Computed values

We ran HISS on a (110)-oriented Ir1 Pt1 Sc2 surface [P4/mmm] (film thickness 6.8 Å) and found that its computed band gap Eg is 0.0 eV.
When a slab cut parallel to the (110) plane of As2 Cs2 Ga2 O1 (ca. 8 Å thick, in the ordered crystal's own setting, outermost Cs sites occupied by K) is calculated with hybrid DFT (HSE06), the computed band gap Eg is 1.9 eV.
We ran rev-vdW-DF2 on a (11-20)-oriented Cs1 Rh1 Se2 surface [P-3m1] (film thickness 5.8 Å) and found that its computed band gap Eg is 0.0 eV.
When a slab cut parallel to the (100) plane of Fr2 I4 Sn1 (ca. 12 Å thick, in the ordered crystal's own setting, outermost I sites occupied by Br) is calculated with HISS, the computed band gap Eg is 2.3 eV.
We ran hybrid DFT (HSE06) on a slab cut parallel to the (100) plane of Pt5 Rh1 (about 10 Å thick, with iridium in place of the outermost platinum) and found that its computed band gap Eg is 0.0 eV.
When Se1 Te1 W1 [Pmmn] is calculated with DFT (r2SCAN), the computed band gap Eg is 1.0 eV.
We ran HSEsol on Ag3 Cu1 Sc2 [P4mm] and found that its computed band gap Eg is 0.0 eV.
We ran SCAN on Au1 Br3 Cl1 Na5 [Cm] and found that its computed band gap Eg is 3.4 eV.
When Pd1 Si1 Sr1 [P2₁3] is calculated with DFT (PBEsol), the computed band gap Eg is 0.0 eV.
We ran hybrid DFT (HSE06) on a (0001)-oriented Ir1 Pt3 Sb8 surface [R-3] (film thickness 11.2 Å) and found that its computed band gap Eg is 0.0 eV.
We ran DFT (PBEsol) on O4 Sn1 Zr1 [I-4m2] and found that its computed band gap Eg is 3.3 eV.
We ran hybrid DFT (HSE06) on Cl2 O1 Pd2 [I4₁/amd] and found that its computed band gap Eg is 2.5 eV.
When a slab cut parallel to the (100) plane of B2 C2 Sr1 (thickness ≈ 8 Å, indexed as {110} in the underlying tetragonal cell) is calculated with hybrid DFT (HSE06), the computed band gap Eg is 1.3 eV.
We ran HISS on a (100)-oriented Ca2 O4 Zr1 surface [Pbam] (film thickness 8.5 Å) and found that its computed band gap Eg is 4.1 eV.
We ran hybrid DFT (HSE06) on Ba1 Pt1 Si3 [I4mm] and found that its computed band gap Eg is 0.0 eV. In the lab, it shows a band gap of 0 eV (a metal, no gap).
When a (110)-oriented Pd1 Rh1 Sc2 surface [P4/mmm] (film thickness 6.8 Å) is calculated with DFT (r2SCAN), the computed band gap Eg is 0.0 eV.
When Co2 Fe5 Mn1 [Cmm2] is calculated with DFT (PBEsol), the computed band gap Eg is 0.0 eV.
We ran optB88-vdW on a 2D form of Re1 S6 Ta1 W1 [Cm] (2L) and found that its computed band gap Eg is 0.8 eV.
We ran hybrid DFT (HSE06) on a slab cut parallel to the (10-10) plane of In1 La3 Ru1 (film thickness ~13 Å, plane indexed on the ordered lattice) and found that its computed band gap Eg is 0.0 eV.
We ran HSE06+D3(BJ) on As1 Bi1 Se1 [C2/m] and found that its computed band gap Eg is 0.0 eV.
We ran DFT (r2SCAN) on a (001)-oriented In2 Pt1 Sc1 surface [Cmcm] (film thickness 3.8 Å) and found that its computed band gap Eg is 0.0 eV.
We ran hybrid DFT (HSE06) on a (110)-oriented Ga3 Pd1 Sc4 surface [P4/mmm] (film thickness 4.7 Å) and found that its computed band gap Eg is 0.0 eV.
We ran mTASK on Mg3 S5 Se1 Zn3 [Cm] and found that its computed band gap Eg is 4.8 eV.
When the (100) surface of Ba2InO3Br [P4/nmm] (10.6 Å film) is calculated with DFT (r2SCAN), the computed band gap Eg is 2.0 eV.